Calculated properties

Formula  Symmetry  Case  observed  Theory  Remark  Result
monoclinic RuMoTa4C2N4  Cm  +1.5% biaxial strain in the (001) plane, other dimensions held  -  LAK  -  D(E) averaged from about 0.4 eV below to about 0.4 eV above EF 0.394 states/eV per atom
cubic PtLi2H6  Fm-3m  -2% uniaxial strain along [110]  -  HSE  -  calculated smallest direct gap 5.488 eV; strain energy per atom 0.827 meV atom⁻¹; uniaxial stress (tension positive) -1.401 GPa
monoclinic W7Ta  C2/m  +0.8% uniaxial strain along [100]  -  r²SCAN  -  atomic volume 16.2 A^3/atom
normal spinel SnMg2O4  Fd-3m  -  -  GGA-PBEsol  -  heat of formation -2.35 eV per atom
monoclinic CH5NO2  Pc  at 4 GPa  -  r²SCAN+D3(BJ)  -  atomic volume 7.2 A^3/atom
monoclinic Mn2CrI6  C2/m  -  -  r²SCAN+rVV10  -  heat of formation -1.00 eV per atom
Mg4Sn3  Immm  -  -  r²SCAN+SOC  doubtful: it includes the strain energy of another functional's geometry  heat of formation -0.08 eV per atom
tetragonal AlAu5  P4/mmm  +1.6% biaxial strain in the (001) plane  -  r²SCAN  -  D(E) averaged from about 0.2 eV below to about 0.2 eV above EF 0.288 states/eV per atom; average in-plane stress (tensile positive) 1.960 GPa
tetragonal Cd5HfSc4  P4/mmm  -  -  GGA-PBEsol  -  D(E) averaged from about 0.2 eV below to about 0.2 eV above EF 1.062 states/eV per atom; G_VRH 34.57 GPa; Young's modulus (Voigt–Reuss–Hill average) 90.87 GPa; elastic tensor component C11 99.66 GPa; elastic tensor component C12 71.77 GPa; elastic tensor component C13 73.75 GPa
CuPbSiP3  Cm  -  -  HSE  -  D(E) averaged from about 0.4 eV below to about 0.4 eV above EF 0.101 states/eV per atom
tetragonal BeMnSe2  I-42d  -  -  CAM-B3LYP  not the ground state  net spin moment 1.25 Bohr magnetons per atom
orthorhombic Ag2KPSe4  I222  -  -  SevenNet-l3i5 (machine-learned potential)  -  heat of formation -0.40 eV per atom
CuNb13O33  C2/m  +4.5% biaxial strain in the (100) plane  CuNb13O33 (C2/m): a = 22.485, b = 3.818, c = 15.378 Å (single crystal, 294 K, single-crystal diffraction, on the paper's own axes)  HSE  -  unit-cell parameter a 21.82 angstrom; cell length b 3.967 angstrom; c 16.14 angstrom; crystal density 4.281 g cm⁻³; mean distance to the closest neighbouring atom 1.865 angstrom; min. Cu–1NN distance 1.821 angstrom
monoclinic Sn3TiS6Se2  C2  -  -  r²SCAN  -  effective mass of electrons 0.47 m_0
rhombohedral TiSrO3  R-3c  -  -  GGA-PBEsol  doubtful: the cell is unstable against strain in DFT  elastic tensor component C11 -203.3 GPa; elastic tensor component C12 658.6 GPa; elastic tensor component C13 105.3 GPa; elastic tensor component C33 318.9 GPa; elastic tensor component C44 -218.3 GPa
triclinic C6H10Cl4N4Ni  P-1  -  -  optB88-vdW  doubtful: it includes the strain energy of another functional's geometry  heat of formation -0.28 eV per atom
Ga2Al2NP3  P3m1  -  -  HSE  -  calculated smallest direct gap 0.921 eV
tetragonal NbSiSe  P4/nmm  +1.6% biaxial strain in the (001) plane  -  rev-vdW-DF2  -  D(E) averaged from about 0.2 eV below to about 0.2 eV above EF 0.471 states/eV per atom; strain energy per atom 7.000 meV atom⁻¹; average in-plane stress (tensile positive) 3.749 GPa
triclinic C5H6N2O5  P-1  at 1 GPa  -  HSE06+D3(BJ)  -  calculated bandgap 3.64 eV
rhombohedral GaAlSc5N7  R3m  -  -  GGA-PBEsol  -  atomic volume 10.5 A^3/atom
monoclinic Zn3Pb3S2Se4  Cm  -  -  DFT-LDA  doubtful: it includes the strain energy of another functional's geometry  heat of formation -0.44 eV per atom
C3H5NTe2  P-1  -  -  rVV10  -  calculated smallest direct gap 1.737 eV
monoclinic VNaO2  P2/c  -  -  GAM  -  net spin moment 0.00 Bohr magnetons per atom
Zr2CrAg  P4/mmm  -  -  GGA-PBEsol  -  D(E) averaged from about 0.2 eV below to about 0.2 eV above EF 1.034 states/eV per atom; mean Fermi velocity ⟨vF⟩ 3.037 10⁵ m/s